First-principles data

GFN1-xTB (tight binding) run on platinum monosulfide in P4_2/mmc, -2.4% biaxial strain in (110), no Poisson relaxation (remark: doubtful: it relaxed to a cell whose proportions differ from the given one's by over 8%) finished: energy relative to the unstrained cell = 23.12 meV/atom, mean in-plane stress, positive in tension = -8.779 GPa
r²SCAN run on gallium indium arsenide (Ga5In3As8) in P3m1 finished: density = 5.392 g/cm³, mean distance to the nearest neighbour = 2.497 Å, lattice constant a = 4.110 Å, lattice constant c = 27.21 Å, mean distance from the As site to its 4 nearest neighbours = 2.530 Å
r2SCAN+rVV10 run on Ti4PdAg in Cmmm finished: energy of formation = -0.24 eV per atom
PBEsol+D3(BJ) run on K5 P1 S1 in P4/mmm finished: energy of formation = -0.67 eV per atom
WC run on Na2MgZnB2N4 in C222 finished: volume = 14.7 Å³ per atom
r2SCAN+rVV10 run on GST-124 in R3m (remark: without LO-TO splitting) finished: top optical phonon = 186 cm⁻¹ [measured: GeSb2Te4 (alloy, R-3m): highest zone-centre phonon 172.5 cm⁻¹ (film, Raman scattering at 633 nm)]
DFT-LDA run on Al4 N1 P3 in P3m1 finished: volume = 17.4 Å³ per atom
GGA-PBEsol run on FeRhNi4 intermetallic in Amm2 finished: lattice constant a = 4.073 Å, lattice constant b = 7.550 Å, lattice constant c = 4.360 Å, density = 9.749 g/cm³, mean distance to the nearest neighbour = 2.486 Å